Calculated properties

At the DFT (r2SCAN) level, K2CdSn in Cmcm shows an average volume per atom of 37.9 A^3/atom.
In experiments on As2Se3 (C2/m), the volume is 23.13 Å³/atom (diffraction). According to r²SCAN+D4, As2Se3 in C2/m has an average volume per atom of 24.4 A^3/atom.
According to DFT (r2SCAN), TaGaC in P3m1 has an average volume per atom of 13.9 A^3/atom.
According to DFT (r2SCAN), Zn3In2O4 in R3m has an average volume per atom of 14.3 A^3/atom.
At the DFT (r2SCAN) level, ordered BeGa0.5Al2.5SiN5 in P21 shows an average volume per atom of 9.7 A^3/atom.
According to DFT (r2SCAN), ThCo2 in R-3m has an average volume per atom of 16.2 A^3/atom.
According to r²SCAN+rVV10, GaAl2MoTe6 in P-42m has an average volume per atom of 28.9 A^3/atom.
At the r²SCAN+rVV10 level, HfTiSbTe6 in P-1 (no spin) shows an average volume per atom of 30.5 A^3/atom.